Calculated properties

Crystal	Case	Method	Volume [Å³ per atom]	measured
cuprite (cuprous oxide)	+3% biaxial strain in the (111) plane	DFT-PBE	13	unstrained Cu2O (Pn-3m): volume = 12.97 Å³/atom (diffraction)